GeP (C2/m): calculated and measured properties

Volume
- calculated, PET-OMat-S+D3(BJ) (machine-learned potential): 19.48 Å³/atom
- calculated, MACE-MPA-0+D3(BJ) (machine-learned potential): 20.73 Å³/atom
- calculated, PBE+D3(BJ): 19.73 Å³/atom
- calculated, PET-OMAD-S+D3(BJ) (machine-learned potential): 18.56 Å³/atom
- calculated, SevenNet-l3i5+D3(BJ) (machine-learned potential): 18.93 Å³/atom
- experiment: 20.75 Å³/atom (90 K, diffraction)

Band gap
- calculated, PBE+D3: 0.31 eV
- calculated, PBE+rVV10L: 0.30 eV
- calculated, PBE0@PBE: 1.27 eV
- calculated, optB86b-vdW: 0.32 eV
- calculated, PBEsol+D3(BJ): 0.26 eV
- calculated, PBE+D3(BJ): 0.31 eV
- calculated, HSE06@PBE: 0.74 eV
- calculated, revPBE+D3(BJ): 0.33 eV
- calculated, r2SCAN+rVV10: 0.45 eV
- calculated, PBEsol: 0.27 eV
- calculated, HSE06: 0.81 eV
- calculated, r2SCAN+D3(BJ): 0.46 eV
- calculated, LDA: 0.28 eV
- experiment: 0.9 eV

Formation energy
- calculated, MACE-MPA-0+D3(BJ) (machine-learned potential): -0.002 eV/atom
- calculated, PET-OMAD-S+D3(BJ) (machine-learned potential): -0.027 eV/atom
- calculated, PBE+D3(BJ): -0.024 eV/atom
- experiment: -21 kJ/mol, or -0.109 eV/atom (formation enthalpy, 298.15 K)
- experiment: -21 kJ/mol, or -0.11 eV/atom (formation enthalpy, 298.15 K)
- experiment: -24.37 kJ/mol, or -0.1263 eV/atom (formation enthalpy, 298 K, dissociation pressure)
- experiment: -24.3 kJ/mol, or -0.126 eV per atom (formation enthalpy, give or take 0.016, relative to white phosphorus, at 298 K, from the dissociation pressure)